CsKF2 in P4/mmm, (110) surface, 8.6 Å film
functional: HSE06@PBE
calculated smallest direct gap: 6.208 eV

CeRu2Si2 in I4/mmm
functional: PBEsol
volume: 16.6 Å³/atom
measured: volume 17.15 Å³/atom (diffraction)

rutile MoO$_2$, (100) surface plane, 11.5 Å thick film
functional: PBE
remark: doubtful
work function: 4.28 eV
measured: MoO2 (P21/c): work function 5.9 eV (photoemission spectroscopy)

CoNiGeSi in Pmm2, (110) surface plane, 4.4 Å thick film
functional: PET-OMat-S (machine-learned potential)
surface energy: 0.95 J/m2

PdPTe in Cm, (010) surface plane, 7.3 Å thick film
functional: PBEsol
calculated band gap: 0.00 eV

B2Te5 in I4/m, Zn substituting for B, 6.25% Zn
functional: PBEsol
calculated gap between filled and empty levels: 0.000 eV

AuIn$_4$ in Ccce, (110) surface plane, 8.3 Å thick film
functional: WC
remark: doubtful: it includes the strain energy of another functional's geometry
surface energy: 0.65 J/m2

Li$_2$RuSb$_2$ in Cmcm, (010) surface plane, 21.0 Å thick film
functional: PBEsol
work function: 3.82 eV

Be$_2$Zn$_4$S$_3$Se$_3$ in P1, S-site P (P$_{S}$) (site 1 of 3), site fraction 1/9
functional: rSCAN
remark: doubtful: the moment doesn't fit the electron count, so bands are partly filled on this k-mesh
net spin moment of the cell: 0.662 μB
largest spin moment on one atom: 0.118 μB

zinc-blende SiGe in F-43m, Al substituting for Si, 1 in 16
functional: PBEsol
lattice constant a: 5.568 Å
mean distance from the doped site to its 4 nearest neighbours: 2.454 Å
change in volume per atom: 0.625 %

In$_3$P$_2$As in I$\bar{4}$m2, (100) surface plane, 8.5 Å thick film
functional: PBE
mean distance to the nearest neighbour: 2.571 Å
distance between the film's outermost nuclei: 6.982 Å
shortest distance between two atoms: 2.542 Å

alpha-Ga$_2$O$_3$
functional: LDA
static dielectric constant: 13.9
measured: Ga2O3 (alpha, corundum, R-3c): static permittivity 12.14 (film, in the basal plane, 300 K, infrared ellipsometry with LST relation)

GaAlAsSb in Pm
functional: SevenNet-l3i5 (machine-learned potential)
bulk modulus: 52 GPa

InGaSSe in R3m, neutral S vacancy (V$_{S}$), 28-atom supercell, elemental reference states
functional: PBE+D3(BJ)
formation energy: 3.35 eV

Sr$_4$MgZnB$_4$O$_{12}$ in C2/m
functional: RPBE
remark: doubtful: it includes the strain energy of another functional's geometry
formation energy: -2.53 eV/atom

L10 CoNi, (110) surface plane, 8.6 Å thick film
functional: PBEsol
mean distance to the nearest neighbour: 2.392 Å
distance between the film's outermost nuclei: 6.795 Å
shortest distance between two atoms: 2.375 Å

TaSe$_2$, neutral Ta vacancy (V$_{Ta}$) in a sheet, in the selenium-rich limit, using a cell of 36 atoms
functional: PBE
formation energy: 2.00 eV

GeSi3C3Sn in Cm, neutral Si-on-Ge antisite, 32-atom cell, from the pure elements
functional: PET-OMat-S (machine-learned potential)
formation energy: -0.20 eV

Cs$_3$AlF$_6$ in Fm$\bar{3}$m, F-site O (O$_{F}$), site fraction 1/24
functional: PBE
net spin moment of the cell: 1 μB
largest spin moment on one atom: 0.718 μB

SiO$_2$ in Pna2$_1$, (100) surface plane, 10.2 Å thick film
functional: HSE06
calculated smallest direct gap: 3.992 eV
measured: bulk SiO2 (P42/mnm): optical gap 8.75 eV (single crystal, 290 K, optical absorption threshold)

B2 CoTi, (110) surface plane, 10.5 Å thick film
functional: vdW-DF2
remark: doubtful: it includes the strain energy of another functional's geometry
surface energy: 1.71 J/m2

V$_2$NbTa$_2$C$_5$ in Immm, (010) surface plane, 6.6 Å thick film
functional: rev-vdW-DF2
density of states within about 0.2 eV of the Fermi level: 0.474 states/eV per atom

α-SnSe in Pnma, sheet, 1 layer
functional: LDA
remark: doubtful
cleavage energy: 0.45 J/m2

Mg$_2$CdHgTe$_4$ in P1, neutral Hg vacancy (V$_{Hg}$), 32-atom supercell, elemental reference states
functional: PBEsol
formation energy: 2.27 eV